Sr3Ag2 (R-3): calculated and measured properties

Lattice constant c
- calculated, r2SCAN: 18.57 Å
- lab: 18.61 Å (diffraction)

Lattice constant a
- calculated, r2SCAN: 10.01 Å
- lab: 9.962 Å (diffraction)

Volume
- calculated, r2SCAN+rVV10: 34.92 Å³/atom
- calculated, r2SCAN: 35.8 Å³/atom
- lab: 35.54 Å³/atom (diffraction)